Calculations on Be2SSe (I-42d) with LDA yield a computed largest energy gap near the Fermi level of 2.634 eV and a computed gap between the highest occupied and lowest unoccupied levels of 2.634 eV.
With SCAN, we obtain for Li2MnBr2Cl2 (Pmm2) a computed E_gap of 2.84 eV.
Calculations on neutral Sr on the Al site (site 1 of 3) in SrZn2Al6 (P4/mmm) (simulation box of 36 atoms) with HSE06 yield a DOS within ~0.4 eV of EF of 0.350 states/eV per atom.
With HSEsol, we obtain for Sc2MnRh3 (Cmmm) a DOS within ~0.2 eV of EF of 0.257 states/eV per atom, an electron spin polarization in an energy window around EF of -6.20 % and a highest spin magnetic moment among all atomic sites of 4.319 μ_B.
With HSE03, we obtain for the (100) surface of YScSb (P4/nmm) (10.7 Å film) a computed E_gap of 0.00 eV.
With LDA, we obtain for Ga5P2As2Sb (100) (C2) (8.9 Å thick) a CBM depth below vacuum of 4.14 eV.
Calculations on Re replacing Sr in scheelite-type strontium molybdate (1 out of 4) with DD-RSH-CAM (remark: doubtful) yield a computed largest energy gap near the Fermi level of 3.475 eV.
Calculations on V2ZnHg3Ga2 (Fmmm) with r2SCAN yield an average volume per atom of 16.7 Å³ per atom.
Calculations on Ni2AuSn4 (11-20) (R-3m) (4.2 Å thick) with r2SCAN yield a specific surface energy of 0.86 J/m2.
Calculations on neutral Ru on the Ba site (9-fold site) in hexagonal perovskite Ba3LaRu2O9 (simulation box of 30 atoms) with PBEsol (remark: doubtful: the moment doesn't fit the electron count, so bands are partly filled on this k-mesh) yield a DOS within ~0.4 eV of EF of 0.488 states/eV per atom, an electron spin polarization in an energy window around EF of -16.38 %, a total spin moment per cell of 3.794 μ_B and a highest spin magnetic moment among all atomic sites of 0.797 μ_B.
Calculations on BaCaAg2Zn2 (11-20) (P-3m1) (9.3 Å thick) with r2SCAN yield a DOS within ~0.2 eV of EF of 0.582 states/eV per atom.
With r2SCAN, we obtain for LaRu2Sb2 (101) (I4/mmm) (12.3 Å thick) a DOS within ~0.2 eV of EF of 0.688 states/eV per atom.
With optB86b-vdW, we obtain for parkerite-type Rh3Bi2Se2 a DOS within ~0.4 eV of EF of 0.504 states/eV per atom.
With PBEsol, we obtain for CaLaAl2Si2 (P-3m1) a DOS within ~0.4 eV of EF of 0.442 states/eV per atom.
Calculations on a neutral In vacancy (site 2 of 5) in In5GaSe6 (P3m1) (36-atom cell, chemical potentials of the pure elements) with r²SCAN+D3(BJ)-ATM+SOC (remark: doubtful) yield an E_f of 2.91 eV.
With HISS, we obtain for Ga5P2AsSb2 (010) (Imm2) (8.1 Å thick) a computed E_gap of 1.42 eV.
With HSE06, we obtain for MnCo4Al5 (110) (P4/mmm) (4.0 Å thick) (remark: doubtful) a workfunction of 4.30 eV.
With HSE12, we obtain for Sc3PtGa2Al3 (10-10) (P-62m) (17.3 Å thick) (remark: doubtful: it includes the strain energy of another functional's geometry) a specific surface energy of 1.83 J/m2.
In the lab, Sr2SnO4 (Cmce) shows an optical gap of 4.6 eV (roughly, at an unstated temperature, by optical absorption). Calculations on Sr2SnO4 (Pbam) with GW (G₀W₀@PBEsol) yield a computed largest energy gap near the Fermi level of 4.047 eV and a computed gap between the highest occupied and lowest unoccupied levels of 4.047 eV.
With r2SCAN, we obtain for K2Cd2F2Br3Cl (Pm) an average volume per atom of 28.4 Å³ per atom.
With HSE06, we obtain for Y6As5S (C2/m) a DOS within ~0.4 eV of EF of 0.142 states/eV per atom.
With PBEsol+D3, we obtain for SnTe3 (100) (P4/nmm) (11.0 Å thick) (remark: doubtful) a DOS within ~0.2 eV of EF of 0.345 states/eV per atom.
Calculations on the (11-20) surface of Mg3N2 (R-3c) (8.1 Å film) with LDA yield a CBM depth below vacuum of 2.18 eV.
With r²SCAN+rVV10, we obtain for Hf2Ni3 (Cmce) an E_f of -0.40 eV/atom.
Calculations on YMn6Ge6 (P6/mmm) with PBEsol+DMFT yield a maximum dynamically screened moment of a d shell in the paramagnetic state of 1.951 μ_B and an instantaneous d-shell moment (maximum over sites) of 2.646 μ_B.
Calculations on Y2CoAg (P4/mmm) with HSE06 yield a computed E_gap of 0.00 eV.
With HISS, we obtain for HfZr2 (10-10) (P6/mmm) (17.1 Å thick) (remark: doubtful: it includes the strain energy of another functional's geometry) a specific surface energy of 2.29 J/m2.
With PBEsol, we obtain for Ti3V2C5 (010) (C2/m) (4.2 Å thick) a DOS within ~0.2 eV of EF of 0.458 states/eV per atom.
Calculations on Zr3HfTi2Pd6 (Cmmm) with PBEsol yield a bulk modulus B of 154 GPa.
Calculations on Mo substituting for V in AlB2-type VB2 (P6/mmm) (1 in 8) with r2SCAN yield a DOS within ~0.4 eV of EF of 0.368 states/eV per atom.
With r2SCAN, we obtain for a neutral native Y interstitial in Y6ScGaN8 (R-3m) (48-atom cell, chemical potentials of the pure elements) an E_f of 6.49 eV.
Calculations on a neutral O vacancy in MgMnTeO6 (P312) (27-atom cell, from the pure elements) with r²SCAN+rVV10 (remark: not the ground state) yield an E_f of 3.25 eV.